[PET-OMAD-S (machine-learned potential)] Y2InGaO6 in P-6m2, No. 187, (0001)-plane biaxial strain: +3%: volume = 13.5 Å³ per atom
[r2SCAN] ZrTi3O8 in Pmmm, No. 47: volume = 11.1 Å³ per atom
[SCAN] YTe (yttrium monotelluride) in P-6m2, No. 187, (0001)-plane biaxial strain: +0.75%: volume = 29.8 Å³ per atom [lab value: unstrained YTe (Fm-3m): volume = 28.57 Å³/atom (diffraction)]
[MACE-MPA-0 (machine-learned potential)] Fe15Co in Pm-3m, No. 221, +2% uniaxial strain parallel to [001]: volume = 11.9 Å³ per atom
[PBEsol] IrSi (iridium monosilicide) in P2_13, No. 198: volume = 13.2 Å³ per atom [lab value: IrSi (Pnma): volume = 13.99 Å³/atom (diffraction)]
[MACE-MPA-0+D3(BJ) (machine-learned potential)] In4S3Te3 in Cm: volume = 26.4 Å³ per atom
[PET-OMAD-S (machine-learned potential)] NbSnS2 in P6_3/mmc, No. 194, under 3 GPa: volume = 19.7 Å³ per atom [lab value: NbSnS2 (P63/mmc) at ambient pressure: volume = 20.78 Å³/atom (diffraction)]
[rigid-ion Morse (force field)] MgZn2O3 in Cm, No. 8, (001)-plane biaxial strain: -0.75%: volume = 11.7 Å³ per atom
[Stillinger-Weber (force field)] HgZnSe2 in P3m1, No. 156, +1% uniaxial strain parallel to [0001]: volume = 25.4 Å³ per atom
[SevenNet-0 (machine-learned potential)] LiNbO2S in Cc, No. 9: volume = 14.0 Å³ per atom
[PBE] Cd6SiGeO2 in Imm2, No. 44: volume = 19.7 Å³ per atom
[MACE-MPA-0 (machine-learned potential)] Ga2AlP3 in Imm2: volume = 20.9 Å³ per atom
[PBE] YGaAlN3 in Cm, +0.75% uniaxial strain along [001]: volume = 13.1 Å³ per atom
[PET-MAD-S 1.6 (machine-learned potential)] TaNbC2 in R-3m, No. 166, (0001)-plane biaxial strain: +3%: volume = 11.6 Å³ per atom
[WC] TaSbSe5 in I4mm, No. 107: volume = 45.3 Å³ per atom
[PBE] HfTi2NbN4 in P2/m, No. 10: volume = 10.4 Å³ per atom
[PET-OMat-S (machine-learned potential)] BaCuP in P6_3/mmc, No. 194, +1% uniaxial strain parallel to [0001]: volume = 23.9 Å³ per atom
[MACE-MPA-0 (machine-learned potential)] Ni2AsSb in P-6m2, No. 187, under 2 GPa: volume = 15.9 Å³ per atom
[PBEsol] MnCo3 in Pm-3m, No. 221: volume = 10.2 Å³ per atom
[MACE-MPA-0 (machine-learned potential)] MnNiF4 in Cmmm, No. 65, (100)-plane biaxial strain: +0.75%: volume = 13.0 Å³ per atom
[PET-OMAD-S+D3(BJ) (machine-learned potential)] HgBr in I4/mmm: volume = 27.5 Å³ per atom [lab value: volume = 30.00 Å³/atom (diffraction)]
[PBEsol] TaIrO4 in Pmmm, No. 47: volume = 11.2 Å³ per atom
[PBE+D3] BAlAsSb in R3m: volume = 21.0 Å³ per atom
[LDA] zinc-blende ZnS, +1% uniaxial strain parallel to [111]: volume = 18.6 Å³ per atom [lab value: unstrained ZnS (F-43m): volume = 19.78 Å³/atom (diffraction)]